AgAl (I4$_1$/amd), (001) surface plane, 10.5 Å film by PBE (remark: doubtful) => density of states within about 0.2 eV of the Fermi level 0.391 states/eV per atom
MgGeO$_3$ (R32), neutral oxygen interstitial (O$_\text{i}$), 40-atom cell by revTPSS => theoretical widest gap near the Fermi level 3.106 eV, theoretical gap between filled and empty levels 3.106 eV; vs observed: undoped MgGeO3 (Pbca): optical gap = 5.68 eV (polycrystal, 295 K, diffuse reflectance)
orthorhombic Cu$_2$GeSe$_3$, (100) surface plane, 6.0 Å film by r2SCAN => density of states within about 0.2 eV of the Fermi level 0.417 states/eV per atom
AuAl (P2$_1$/m), (100) surface plane, 12.8 Å film by PBE => mean distance to the nearest neighbour 2.607 Å, distance between the film's outermost nuclei 11.32 Å, shortest distance between two atoms 2.586 Å